DFT results

Rb4Au7Sn2 (space group R-3m), +1.5% uniaxial strain along [0001] | r2SCAN | volume 30.6 Å³ per atom; vs expt.: unstrained Rb4Au7Sn2 (R-3m): volume 29.88 Å³/atom (diffraction)
In2TaNb3Ge4Sb2 (space group I4mm) | WC | volume 19.2 Å³ per atom
Hf4ZnSi (space group I422), uniaxial strain ε = -1% along [110] | PBE | volume 19.1 Å³ per atom
ScAlO3 (space group R32), +1% biaxial strain in the (0001) plane | PBE | volume 10.5 Å³ per atom; vs expt.: unstrained ScAlO3 (Pnma): volume 9.30 Å³/atom (diffraction)
InSe (space group P63/mmc) | PET-MAD-S 1.6 (machine-learned potential) | volume 25.5 Å³ per atom
rocksalt GaN | r2SCAN | volume 9.4 Å³ per atom; vs expt.: GaN (P63mc): volume 11.52 Å³/atom (diffraction)
K2ZrWO6 (space group P4/mmm), at 9 GPa | PBE | volume 12.9 Å³ per atom
CaHg2SnO5 (space group P3m1) | r2SCAN+D3(BJ) | volume 13.2 Å³ per atom
Si3GeSn2 (space group F222) | r2SCAN | volume 20.0 Å³ per atom
CoNiGeSi (space group Pmmm) | MACE-MPA-0 (machine-learned potential) | volume 11.7 Å³ per atom
ScGa2AlO6 (space group R3), R3 chemical order, 50% hetero-pairs | PBE | volume 10.1 Å³ per atom
W3MoS4Se4 (space group P-6m2) | GFN1-xTB (tight binding) | volume 18.0 Å³ per atom
TiO2 (space group Fd-3m) | PET-MAD-S 1.6 (machine-learned potential) | volume 24.2 Å³ per atom; vs expt.: TiO2 (P42/mnm): volume 10.40 Å³/atom (diffraction)
siderite (FeCO3), uniaxial strain ε = -3% along [1-100] | PBEsol | volume 9.3 Å³ per atom; vs expt.: unstrained FeCO3 (R-3c): volume 9.77 Å³/atom (diffraction)
fluorite-type LaH2 (space group Fm-3m) | MACE-MPA-0 (machine-learned potential) | volume 14.8 Å³ per atom; vs expt.: volume 15.17 Å³/atom (diffraction)
BaSrRu2O6 (space group P4/mmm) | SevenNet-0 (machine-learned potential) | volume 13.0 Å³ per atom